Computed values

[rev-vdW-DF2] Mo (space group Im-3m): density of states within about 0.2 eV of the Fermi level = 0.628 states/eV per atom, mean Fermi velocity = 7.945 10⁵ m/s, Drude plasma energy (mean over directions) = 8.750 eV, resistivity times mean free path, ρλ (mean over directions) = 5.897 10⁻¹⁶ Ω m² [observed: plasma energy 7.5 eV; Mo (Im-3m): product of resistivity and mean free path 6.2 10⁻¹⁶ Ω m² (film, 295 K, by Fuchs' model, Fuchs-Sondheimer fit of resistivity against thickness)]
[DFT (PBEsol)] Sr₂HfTiO₆ (space group P4/mmm), +1% uniaxial strain along [100]: energy relative to the unstrained cell = 0.966 meV/atom, uniaxial stress, positive in tension = 2.568 GPa
[PET-OMAD-S (machine-learned potential)] KYAg₈ (space group C2/m): volume = 21 Å³ per atom
[DFT (PBE)] LiRhAl2 (space group Fm-3m): density of states within about 0.2 eV of the Fermi level = 0.377 states/eV per atom, mean Fermi velocity = 8.133 10⁵ m/s
[DFT (PBEsol)] Li2PbWO6 (space group P4/m): formation energy = -1.7 eV per atom
[DFT (r2SCAN)] GeSi₃C₃Sn (space group Cm), +2.25% biaxial strain in the (001) plane: volume = 15 Å³ per atom
[DFT (r2SCAN)] W5Ge3 (space group I4/mcm) (remark: doubtful: it includes the strain energy of another functional's geometry): formation energy = 0.2 eV per atom
[rev-vdW-DF2] HfTi₄N₅ (space group I4/m), -1.5% biaxial strain in the (100) plane: density of states within about 0.2 eV of the Fermi level = 0.441 states/eV per atom
[MACE-MPA-0 (machine-learned potential)] Rb₂AgI₃ (space group P3̄m1): volume = 42 Å³ per atom [observed: Rb2AgI3 (Pnma): volume 41.90 Å³/atom (diffraction)]
[DFT (PBEsol)] B4 MgO, at 4.5 GPa: change in volume = -9.463 %
[DFT (LDA)] α-Fe, +2% biaxial strain in the (001) plane: net magnetic moment = 2.1 μB per atom [observed: unstrained Fe (Im-3m): saturation moment per atom 2.2 μB (bulk)]
[DFT (PBE)] Ga₄Al₂N₅P (space group P3m1): density of states within about 0.4 eV of the Fermi level = 0.052 states/eV per atom
[SevenNet-l3i5 (machine-learned potential)] Ta4Co6RhCu (space group Cm), -2.4% biaxial strain in the (100) plane: volume = 13 Å³ per atom
[PET-MAD-S 1.6 (machine-learned potential)] TaGeC₂ (space group P6₃mc): elastic constant C44 = 64.56 GPa, Poisson's ratio (Hill average) = 0.266, longitudinal speed of sound in a polycrystal = 5.875 km/s, transverse speed of sound in a polycrystal = 3.319 km/s, elastic Debye temperature = 465.0 K
[PBE+D3(BJ)] Ga₂PBr (space group R3m): volume = 26 Å³ per atom
[MS2] NbAg (space group P4/nmm), -1% biaxial strain in the (001) plane: theoretical band gap = 0.0 eV
[DFT (PBE)] osbornite (TiN): density of states within about 0.2 eV of the Fermi level = 0.424 states/eV per atom, mean Fermi velocity = 7.035 10⁵ m/s, shear modulus (Hill average) = 185.0 GPa, Young's modulus (Hill average) = 453.5 GPa, elastic constant C11 = 571.1 GPa, elastic constant C12 = 128.0 GPa [observed: shear modulus 176.2 GPa, Young's modulus 340 GPa, C11 631 GPa (cubic), C12 171 GPa (cubic)]
[PET-OMAD-S (machine-learned potential)] GeBi₂SeTe₃ (space group Imm2): formation energy = -0.1 eV per atom
[DFT (PBEsol)] ilmenite-type LiAsO₃, -1.6% biaxial strain in the (0001) plane: static dielectric constant = 10
[optB88-vdW] Sn₂SSe₃ (space group P3̄m1): formation energy = -0.1 eV per atom
[MEAM (force field)] MnFeCo₄Ni₂ (space group P3m1), -2% biaxial strain in the (0001) plane: energy relative to the unstrained cell = 10.57 meV/atom, mean in-plane stress, positive in tension = -7.856 GPa
[GW (G₀W₀@PBE)] SnWO₅ (space group Pm), +2.4% uniaxial strain along [100]: theoretical band gap = 2.1 eV
[PBE0@PBE] GaTe, 2D slab: theoretical smallest direct gap = 3.394 eV
[mBJ] tetragonal BiFeO₃: mean electron effective mass = 2.45 electron masses
[vdW-DF] CoFe (space group Cmmm): net magnetic moment = 2.1 μB per atom [observed: CoFe (Pm-3m): saturation moment per atom 2.5 μB (0 K)]
[DFT (PBEsol)] GeTeO₄ (space group Cmmm), on the lattice of SnTeO4: mean distance to the nearest neighbour = 2.047 Å, mean distance from the Ge site to its 6 nearest neighbours = 2.031 Å
[DFT (PBEsol)] SiSe₂ (space group C2), +2% biaxial strain in the (001) plane: hole mass (harmonic mean over directions) = 1.208 m_e, energy relative to the unstrained cell = 4.177 meV/atom, mean in-plane stress, positive in tension = 1.138 GPa
[HSE06@PBE] HfSSe (space group P3m1): theoretical band gap = 1.3 eV
[DFT (r2SCAN)] MgMn2Se4 (space group Fd-3m), spins ferromagnetic (remark: doubtful: it includes the strain energy of another functional's geometry): formation energy = -0.8 eV per atom
[DFT (PBEsol)] Rb₂Ge₂Cl₃Br₃ (space group P4̄m2), on the lattice of Cs2Ge2Cl3Br3: mean distance to the nearest neighbour = 2.870 Å, mean distance from the Rb site to its 12 nearest neighbours = 3.781 Å
[DFT (PBE)] Mg2SnGeO6 (space group R3), +0.5% biaxial strain in the (0001) plane: lattice constant a = 5.206 Å, lattice constant c = 13.98 Å, density = 5.101 g/cm³, mean distance to the nearest neighbour = 1.982 Å, shortest distance from Mg to its first shell of neighbours = 2.041 Å, longest distance from Mg to its first shell of neighbours = 2.250 Å
[PET-OMat-S (machine-learned potential)] FePtGe₂ (space group P2₁), +2.4% biaxial strain in the (001) plane: volume = 15 Å³ per atom